As measured, NbLaO4 (monoclinic fergusonite, C2/c) has a band gap of 4.35 eV (powder, UV-vis diffuse reflectance). At the r2SCANh level, NbLaO4 (Cmc21, #36) shows a calculated band gap of 4.3 eV.
At the DD-r2SCANH with spin-orbit coupling level, BiHfVO6 (P21212) shows a calculated band gap of 4.3 eV.
According to r2SCAN+U, FeMnKO4 (P21/m, #11) has a calculated band gap of 1.4 eV.
Experimentally, SiO2 (amorphous) has a band gap of 8.8 eV (photoconductivity threshold taken as the gap). At the hybrid DFT (HSE06) level, SiO2 (I-42d, #122) shows a calculated band gap of 7.7 eV.
At the an optimally tuned hybrid with spin-orbit coupling level, Tc6Cu3LiTe3S8 (R-3c, #167) shows a calculated band gap of 1.4 eV.
Experimentally, LaTe (NaCl type, Fm-3m) has a band gap of 0 eV (a metal, no gap). According to DFT (PBEsol), LaTe (P-6m2, #187) has a calculated band gap of 0.0 eV.
According to hybrid DFT (HSE06), Al2Pb2O5 (Pbcn, #60) has a calculated band gap of 4.1 eV.
According to hybrid DFT (HSE06), Er2O2S (P-3m1, #164) (remark: 4f levels left out) has a calculated band gap of 4.2 eV.
According to hybrid DFT (HSE06), LaGaB2O6 (R-3, #148) has a calculated band gap of 6.8 eV.
At the hybrid DFT (HSE06) level, Sn2ZnCdCs4 (P42/m, #84) shows a calculated band gap of 1.1 eV.
At the r2SCAN+rVV10 level, Cu6NaKS4 (R-3m, #166) shows a calculated band gap of 1.1 eV.
According to hybrid DFT (HSE06), Hg2SiP2S (I-4m2, #119) has a calculated band gap of 0.5 eV.
At the DFT (r2SCAN) level, SnGeO3 (R-3, #148) shows a calculated band gap of 2.8 eV.
According to hybrid DFT (HSE06), AlSiCN (P3m1, #156) has a calculated band gap of 4.4 eV.
In the lab, NbLiO3 (trigonal, R3c) shows a band gap of 4.0 eV. At the hybrid DFT (HSE06) level, NbLiO3 (Pnma, #62) shows a calculated band gap of 4.0 eV.
As measured, As2Se3 (amorphous) has an optical gap of 1.76 eV (300 K, liquid quenched). At the hybrid DFT (HSE06) level, As2Se3 (R-3m, #166) shows a calculated band gap of 0.8 eV.
At the hybrid DFT (HSE06) level, ScAsS4 (P-1) shows a calculated band gap of 2.5 eV.
In experiments on Zn3WN4 (Pmn21), the band gap is 4.0 eV (powder, diffuse reflectance). At the hybrid DFT (HSE06) level, Zn3WN4 (P-43m) shows a calculated band gap of 3.1 eV.
At the hybrid DFT (HSE06) level, chalcopyrite BeGeP2 shows a calculated band gap of 1.6 eV.
At the hybrid DFT (HSE06) level, TiPt5Mg3Sr3O18 (P312, #149) shows a calculated band gap of 3.8 eV.
According to DFT (r2SCAN), Ba2Os3IrB4 (P-4m2) has a calculated band gap of 0.0 eV.
According to hybrid DFT (HSE06), BiPrO3 (R3c, #161) (remark: 4f levels left out) has a calculated band gap of 4.3 eV.
Experimentally, MgSiN2 (wurtzite-type superstructure, orthorhombic, Pna21) has a band gap of 5.6 eV (powder, X-ray absorption and emission spectroscopy). According to DD-RSH-CAM, MgSiN2 (P41212, #92) has a calculated band gap of 5.9 eV.
At the hybrid DFT (HSE06) level, Zn2LaPN4 (I-42m, #121) shows a calculated band gap of 3.2 eV.